DFT results

Ca2MgSi2O7 (P-421m)
functional: HSE06
computed bandgap energy: 6.29 eV
measured: optical gap = 7.0 eV (roughly, between 10 K and room temperature, from the excitation spectra of Eu²⁺)

ZnCdTe2 (I-42d)
functional: HSE06
computed bandgap energy: 1.79 eV